{"formula": "Mo3VS8", "sg": "#187", "case": "-3% biaxial strain in the (0001) plane", "xc": "PBE+D3(BJ)", "calculated Eg [eV]": 0.00}
{"formula": "Sc4SiO8", "sg": "#12", "case": "at 1.5 GPa", "xc": "mBJ", "effective mass of electrons [mₑ]": 2.92}
{"formula": "SeO2", "sg": "Pmc21", "case": "+1% biaxial strain in the (001) plane", "xc": "PBE+D3(BJ)", "calculated Eg [eV]": 3.43}
{"formula": "BaCd4La", "sg": "#216", "case": "+1.5% uniaxial strain along [001]", "xc": "PBEsol", "average volume per atom [A^3/atom]": 26.9}
{"formula": "TiPO4", "sg": "#63", "case": "+1% biaxial strain in the (010) plane", "experiment": "unstrained TiPO4 (Cmcm): volume = 11.09 Å³/atom (diffraction)", "xc": "PET-OMAD-S (machine-learned potential)", "average volume per atom [A^3/atom]": 10.7}
{"formula": "AlB3N3P", "sg": "#8", "case": "+3% biaxial strain in the (001) plane, other dimensions held", "xc": "GFN1-xTB (tight binding)", "remark": "doubtful", "hole effective mass (harmonic mean over directions) [mₑ]": 0.493}
{"formula": "SnGe3Se4", "sg": "#6", "case": "+1.5% biaxial strain in the (001) plane, other dimensions held", "xc": "LDA", "effective mass of electrons [mₑ]": 0.36}
{"formula": "wurtzite MgO", "sg": "#186", "experiment": "MgO (rock-salt, Fm-3m): band gap = 7.8 eV (approximate)", "xc": "PBE0@PBE", "calculated direct gap Eg,dir [eV]": 5.793}
{"formula": "InAlGa2O6", "sg": "#8", "xc": "r²SCAN", "remark": "doubtful", "hole effective mass (harmonic mean over directions) [mₑ]": 1.521}
{"formula": "Zn2GeSiN4", "sg": "#7", "case": "+1.2% uniaxial strain along [001]", "xc": "PBEsol", "E(ε) − E(0) [meV per atom]": 1.335, "uniaxial stress (tension positive) [GPa]": 3.433}
{"formula": "Cs2Fe2O3", "sg": "I213", "xc": "PBE+U", "calculated lowest unoccupied minus highest occupied band energy on the Brillouin-zone sampling grid (can exceed the band gap, 0 if smaller than 0.1 eV) [eV]": 2.11}
{"formula": "Nb2Se3", "sg": "P21/m", "case": "-0.5% biaxial strain in the (001) plane", "xc": "SevenNet-0 (machine-learned potential)", "E(ε) − E(0) [meV per atom]": 0.360, "direction-averaged in-plane stress σip (positive for tension) [GPa]": -0.573}